DFT results

Task: estimate the r2SCAN meta-GGA result for YNi4SnAl2 (R-3m).
Answer: volume 16 Å^3/atom

Q: What does DFT (PBEsol) give for Ta5Pt (C2/m)?
A: The volume is 17 Å^3/atom.

Q: What does r2SCAN+D3(BJ) give for ordered TiS0.5Se1.25Te0.25 (P3m1)?
A: The volume is 22 Å^3/atom.

Q: What does DFT (PBEsol) give for YNiAl3 (Pnma) (uniaxially strained by +1.5% along [010])?
A: The volume is 17 Å^3/atom.

Q: What does PET-OMat-S (machine-learned potential) give for TaRhNi4 (F-43m) (+1% biaxial strain in the (111) plane)?
A: The volume is 12 Å^3/atom.

Task: estimate the rVV10 result for CI3F (Pnma) (at 4.5 GPa).
Answer: volume 26 Å^3/atom

Q: What does SevenNet-0 (machine-learned potential) give for TlH3Cu2S2O10 (C2/m)?
A: The volume is 12 Å^3/atom.

In experiments on unstrained Sr2TiO4 (I4/mmm), the volume is 13.58 Å³/atom (diffraction).
Q: What does DFT (PBEsol) give for Ruddlesden-Popper strontium orthotitanate (uniaxially strained by +3% along [110])?
A: The volume is 14 Å^3/atom.

In the lab, AgInSe2 (I-42d) shows a volume of 27.00 Å³/atom (diffraction).
Q: What does LAK give for silver indium selenide (AgInSe2) (P4_2/m)?
A: The volume is 36 Å^3/atom.

Task: estimate the PET-OMAD-S (machine-learned potential) result for In2Al6N5As3 (P3m1).
Answer: volume 15 Å^3/atom

Task: estimate the optPBE-vdW result for YBiO2Te (P2_1/m).
Answer: volume 22 Å^3/atom

Q: What does DFT (PBEsol) give for HfV2WO10 (P4)?
A: The volume is 13 Å^3/atom.

Task: estimate the r2SCAN meta-GGA result for CdZn2BiSb (P-3m1).
Answer: volume 25 Å^3/atom

Experimentally, C20H12N4NiS8 (P-1) has a volume of 13.13 Å³/atom (293 K, diffraction).
Q: What does r2SCAN+D3(BJ) give for C20H12N4NiS8 (P-1)?
A: The volume is 12 Å^3/atom.

Task: estimate the PET-OMat-S (machine-learned potential) result for ZrIr7 (Fm-3m) (+2% uniaxial strain along [110]).
Answer: volume 15 Å^3/atom

Task: estimate the EAM (force field) result for Ti2PtCuAl2 (P-6m2).
Answer: volume 16 Å^3/atom

Task: estimate the MACE-MPA-0 (machine-learned potential) result for SrPb5Te6 (C2/m) ((001) biaxial strain, ε = -1.5%).
Answer: volume 35 Å^3/atom

Q: What does DFT (PBEsol) give for sigma-Ta2Al ((110) biaxial strain, ε = +2.4%)?
A: The volume is 17 Å^3/atom.

Q: What does DFT (PBEsol) give for BaIrPtSe6 (P312)?
A: The volume is 28 Å^3/atom.

Q: What does r2SCAN meta-GGA give for In2Al2N3Sb (R3m)?
A: The volume is 17 Å^3/atom.

Task: estimate the r2SCAN meta-GGA result for Sb2O2Se (Immm) (at 0.5 GPa).
Answer: volume 21 Å^3/atom

Q: What does PET-OMat-S (machine-learned potential) give for ordered In0.8Al0.2P (I-4m2)?
A: The volume is 25 Å^3/atom.

Task: estimate the DFT (PBEsol) result for Mg2Cd3S4Te (R3m).
Answer: volume 26 Å^3/atom

Q: What does DFT (PBEsol) give for TiNi5 (C2/m)?
A: The volume is 11 Å^3/atom.

Q: What does optB88-vdW give for TiMo3SSe7 (Pm)?
A: The volume is 21 Å^3/atom.

Task: estimate the DFT (PBEsol) result for Au2Ni3B2 (C2/m).
Answer: volume 11 Å^3/atom

Task: estimate the SevenNet-0 (machine-learned potential) result for AgIn2Cl7 (R-3m).
Answer: volume 25 Å^3/atom

Q: What does r2SCAN meta-GGA give for BaNi3 (R-3m) ((0001) biaxial strain, ε = +3%)?
A: The volume is 20 Å^3/atom.

Q: What does HSE06 hybrid DFT give for Cs3NbO4 (Imm2) ((001) biaxial strain, ε = -0.75%)?
A: The volume is 27 Å^3/atom.

Q: What does PET-OMat-S (machine-learned potential) give for ordered W0.5Mo0.5IrRu2 (Amm2)?
A: The volume is 14 Å^3/atom.

Task: estimate the DFT (PBEsol) result for InAlS3 (R3c) ((0001) biaxial strain, ε = +1%).
Answer: volume 19 Å^3/atom

Task: estimate the r2SCAN meta-GGA result for Sc2Rh4PbAl (P4/mmm).
Answer: volume 16 Å^3/atom